Simulation summary

sodium thulium sulfide NaTmS2 [R-3m], face: (0 0 1) | r2SCAN | average surface energy of the equilibrium crystal shape: 0.54 J m⁻² | Wulff area fraction of the main facet family: 84 % | flatness of the equilibrium crystal shape: 1.13 | elongation of the Wulff shape: 1 | particle sphericity from the Wulff construction: 0.84 | 5 nm particle formation energy: -2.051 eV atom⁻¹
F (CN = 4) adjacent to Y in HfO2 (thickness 2 nm, 1.4 nm SiO2 underlayer) | PBEsol | equivalent oxide thickness: 1.85 nm
cryolite-type potassium hexafluoroyttrate [P21/c] | r2SCAN | calculated VBM–CBM gap: 7.41 eV
BaCaS2Se2Si [Pnma] | r2SCAN | net magnetic moment μ: 0.00 μB/atom
CrO9SU [P21/c] | HSE06 | calculated smallest valence-to-conduction band separation at the same k-point: 3.87 eV
hafnium trisulfide (HfS3) [P21/m] | r²SCAN+rVV10 | ρ_calc: 5.58 g/cm³ | formation energy ΔE_cp relative to the most competing phases: -39 meV per atom | E_coh: 5.37 eV atom⁻¹ [expt.: density 5.7 g/cm³]
Al2H4O9Si2 [P1] | r²SCAN+rVV10 | ΔH_f: -2.46 eV atom⁻¹ [expt.: formation enthalpy -979.47 kcal/mol (kaolinite, 298 K)]
inverse perovskite Ba3OPb, (211) facet | PBE | electron work function: 2.17 eV
SiC: 4H-SiC with 2 Al and 1 C added, and 3 Si removed, in charge state −2, structure 73a16c | Our DFT code (PBEsol) | energy relative to the starting structure: 0.11 eV
PbSb2F12 [P-1] | r²SCAN+rVV10 | volume per atom: 13.2 Å3/atom
Si–Si dimer with H3CO– on the left atom and –NH2 on the right under −1% applied strain | PBE | strain and steric energy: 0.16 eV per dimer | ionisation energy: 3.66 eV
LiN2P [Pna21] | r2SCAN | volume per atom: 9.3 Å3/atom [expt.: LiN2P (I-42d): volume 9.31 Å³/atom (diffraction)]
WS2, doped with 10^20.6 cm⁻³ Ta, grown at 525 °C with anion share 0.6 | VASP (PBEsol with hybrid band edges) (remark: an upper limit) | common logarithm of the compensating charge per cubic centimetre: 12
perovskite NdO3Rh | r2SCAN | ρ_calc: 8.05 g/cm³ | formation energy ΔE_cp relative to the most competing phases: -67 meV per atom
Cu3NbS2Te2 [Cmm2] | r²SCAN+rVV10 | ΔH_f: -0.51 eV atom⁻¹
intermetallic GdNiAl4 [Cmcm] | r2SCAN | ΔH_f: -0.57 eV atom⁻¹
ClScSi [P4/nmm] | r²SCAN+rVV10 | volume per atom: 18.4 Å3/atom
intermetallic BaSc4Au3Sn [P4/nmm] | r2SCAN | ΔH_f: -0.81 eV atom⁻¹
Cs2Ag3TeBr3 [P21/m] | a learned potential, on a structure that the potential relaxed and DFT didn't | mean atomic volume of the structure optimised with a machine-learned potential and not with DFT: 30.50 Å3/atom | ΔE_f with both energy and relaxation from an ML potential instead of DFT: -1.015 eV atom⁻¹ | machine-learned force field energy above the hull of competing phases (MLFF-optimised geometry, not optimised by DFT): 39 meV per atom
lutetium indium sulfide LuInS3 [Cmc21] | r2SCAN | net magnetic moment μ: 0.00 μB/atom
intermetallic OsRhPt7Au [Pm] | r2SCAN | ρ_calc: 20.21 g/cm³ | formation energy ΔE_cp relative to the most competing phases: 76 meV per atom | E_coh: 5.58 eV atom⁻¹ | Fermi-level density of states: 1.13 per eV per atom
lithium palladium oxide Li2PdO2 [Immm], (010) facet | r2SCAN | surface energy σ: 0.74 J m⁻²
barium zinc oxide BaZn2O3 [Pna21] | r2SCAN | ΔH_f: -2.05 eV atom⁻¹
thallium barium fluoride Tl2BaF4 [I4/mmm] | HSE06 | calculated smallest valence-to-conduction band separation at the same k-point: 4.69 eV
lanthanum rhodium arsenide LaRhAs [I41md] | PBE | calculated VBM–CBM gap: 0.00 eV
intermetallic Ca2Pt [Pnnm] | PBE | net magnetic moment μ: 0.00 μB/atom
F2O2PbSr [P-4m2] | r2SCAN | shear modulus μ: 40.8 GPa | elastic modulus: 106 GPa
rubidium zirconium nitride RbZr4N5 [P63mc] | HSE06 | calculated VBM–CBM gap: 0.00 eV
ZnBeS2 [I-42d] | r2SCAN | shear modulus μ: 50 GPa | elastic modulus: 126 GPa
3C-SiC(111) Si face with a mixed CN/As (2:1) termination at a strain of −3% | HSE06 | IE: 10.1 eV | vacuum level relative to the conduction band minimum: 8.08 eV
intermetallic Ca2Pd2Ag [Immm] | r2SCAN | ρ_calc: 6.11 g/cm³ | formation energy ΔE_cp relative to the most competing phases: -47 meV per atom | E_coh: 3.66 eV atom⁻¹ | Fermi-level density of states: 0.30 per eV per atom
intermetallic Y3Rh2Cu2Zn4 [Immm] | r2SCAN | ΔH_f: -0.49 eV atom⁻¹